BaO6PbSn2 (Amm2) by DFT (PBE) => cell volume per atom 14.8 Å³/atom
metacinnabar (mercury sulfide) by DFT (PBEsol) => cell volume per atom 25.5 Å³/atom; vs experimental value: volume = 25.05 Å³/atom (diffraction)
AlGa2InP4 (Pm) by GFN1-xTB (tight binding) => cell volume per atom 22.9 Å³/atom
SiC (P63/mmc) by DFT-LDA => cell volume per atom 8.2 Å³/atom; vs experimental value: SiC (R3m): volume = 10.33 Å³/atom (diffraction)